Crystal & Space group & System & Theory & Average volume per atom [Å^3/atom] & experiment \\
\hline
tetragonal YAlN$_2$ & I4$_1$/amd & - & r2SCAN & 11.9 & - \\
hexagonal WO3 & P6/mmm & - & PET-MAD-S 1.6 (machine-learned potential) & 14.9 & volume 14.99 Å³/atom (diffraction) \\
trigonal MgZnAsF & P3m1 & at 6 GPa & PBE+D3(BJ)-ATM & 18.3 & - \\
tetragonal ordered NiSi$_{0.25}$Ge$_{0.75}$ & I4mm & - & MACE-MPA-0 (machine-learned potential) & 12.8 & - \\
kyanite (Al2SiO5) & P-1 & +1% uniaxial strain along [001] & PBE & 9.5 & unstrained Al2SiO5 (P-1): volume 9.19 Å³/atom (diffraction) \\
cubic PbFe$_2$SnO$_6$ & Fm$\bar{3}$m & - & PET-OMat-S (machine-learned potential) & 12.0 & - \\
trigonal ZrSSe & P3m1 & - & PBE+D3(BJ) & 22.9 & - \\
gamma-La & - & - & PBE & 39.2 & La (Fm-3m): volume 37.30 Å³/atom (diffraction) \\
Mo2IrCu & Pmm2 & - & LDA & 13.7 & - \\
α-quartz SiO2 & P3221 & -1.2% uniaxial strain along [0001] & non-SCC DFTB (tight binding) & 12.2 & unstrained SiO2 (P3221): volume 12.56 Å³/atom (diffraction) \\
trigonal ordered Ta$_{0.5}$Nb$_{0.5}$N & P3m1 & - & PBE & 10.8 & - \\
rhombohedral ordered Mg$_{0.4}$Zn$_{0.6}$O & R3m & - & rigid-ion Morse (force field) & 11.8 & - \\
hexagonal Ta$_2$VN$_3$ & P$\bar{6}$ & - & MACE-MPA-0 (machine-learned potential) & 10.5 & - \\
hexagonal VC & P$\bar{6}$m2 & - & PBEsol & 9.0 & VC (Fm-3m): volume 9.14 Å³/atom (diffraction) \\
hexagonal MgSnSeTe & P$\bar{6}$m2 & - & LDA & 34.6 & - \\
WTiO4 & Cmmm & at 4 GPa & r2SCAN & 10.6 & - \\
B2 NbRu & Pm-3m & - & SevenNet-l3i5 (machine-learned potential) & 16.2 & volume 16.14 Å³/atom (diffraction) \\
cubic BaPbFeBiO$_6$ & F$\bar{4}$3m & no spin & PBEsol & 13.6 & - \\
trigonal ordered In$_{0.5}$Ga$_{0.5}$S & P$\bar{3}$m1 & - & PBEsol+D3 & 23.0 & - \\
Ag2GeWSe6 & R3 & - & PBEsol & 22.1 & - \\
monoclinic ordered Sc$_{0.75}$Al$_{0.25}$N & P2$_1$/m & - & PBEsol & 10.5 & - \\
trigonal ordered WSe$_{1.5}$Te$_{0.5}$ & P3m1 & - & PBE+D3(BJ) & 20.9 & - \\
simple cubic Bi & - & - & PET-MAD-S 1.6 (machine-learned potential) & 34.5 & Bi (R-3m): volume 34.99 Å³/atom (4 K, diffraction) \\
tetragonal ordered Ba$_{0.5}$Sr$_{0.5}$HfO$_3$ & P4/mmm & - & PBE & 14.5 & - \\
orthorhombic Fe$_3$Co$_3$Pt$_2$ & Pmmm & - & EAM (force field) & 11.9 & - \\
K2CaH2Br2 & P4/mmm & - & r2SCAN+D3(BJ) & 28.4 & - \\
trigonal PbSi$_4$C$_5$ & P3m1 & - & PBE & 11.9 & - \\
monoclinic Na$_2$CuF$_4$ & P2$_1$/c & +0.75% biaxial strain in the (100) plane & PBEsol & 12.3 & unstrained Na2CuF4 (P21/c): volume 12.26 Å³/atom (diffraction) \\
InGa5N6 & Cm & - & PBE & 12.4 & - \\
zinc-blende BeS & F-43m & -1.5% uniaxial strain along [001] & LDA & 13.7 & - \\
hexagonal ScZnSi & P$\bar{6}$m2 & - & r2SCAN & 16.4 & - \\
LaBiAl2O6 & I-42m & - & MACE-MPA-0 (machine-learned potential) & 11.2 & - \\